| Formula | Symmetry | Functional | Theoretical maximum gap around the Fermi energy [eV] | Theoretical gap between the highest occupied and lowest unoccupied levels [eV] | measured |
|---|---|---|---|---|---|
| Na2GeSe3 | P21/c, #14 | HSE | 2.665 | 2.665 | band gap = 2.6 eV (absorption edge in optical transmission) |